BaPt₂In₃ (C2/m) by r2SCAN -> bulk modulus B 81 GPa
Nd₂Nb₃Si₄ (P2₁/c) by r2SCAN -> bulk modulus B 136 GPa
BaZnAsF (P4/nmm) by r2SCAN -> bulk modulus B 55 GPa [lab value: bulk modulus 56 GPa (powder, synchrotron XRD in a diamond anvil cell to 17.5 GPa)]
Sc₇Hf₁₆TiN₁₆ (Fmmm) by r2SCAN -> bulk modulus B 182 GPa
Bi4SnTe7 (P-3m1) by r²SCAN+rVV10 -> bulk modulus B 32 GPa
TaNi₂ (Fd3̄m), ISPIN = 1 by r2SCAN -> bulk modulus B 247 GPa
Ni₂Pt₃ (P1̄) by r2SCAN -> bulk modulus B 227 GPa
Mo3Sb7 (Im-3m) by r2SCAN -> bulk modulus B 116 GPa [lab value: bulk modulus 117 GPa (300 K, resonant ultrasound spectroscopy)]
Ni₇Pd₅ (C2/m) by r2SCAN -> bulk modulus B 185 GPa
Sc₆IrO₁₂ (R3̄) by r2SCAN -> bulk modulus B 178 GPa
K₂Sr(SeO₄)₂ (R3̄m) by r²SCAN+rVV10 -> bulk modulus B 50 GPa
Sc2PdCu (P4/mmm) by r2SCAN -> bulk modulus B 108 GPa